Calculated properties

With SevenNet-l3i5 (machine-learned potential), we obtain for La6GaPb2 (space group Amm2) (remark: doubtful: it relaxed to a cell whose proportions differ from the given one's by over 8%) an enthalpy of formation of -0.50 eV atom⁻¹.
Calculations on Pt3Sn (space group Fm-3m) with PBEsol yield an enthalpy of formation of -0.24 eV atom⁻¹. As measured, Pt3Sn (Pm-3m) has a formation enthalpy of -200 kJ/mol (give or take 0.022, at 298 K, by direct calorimetry).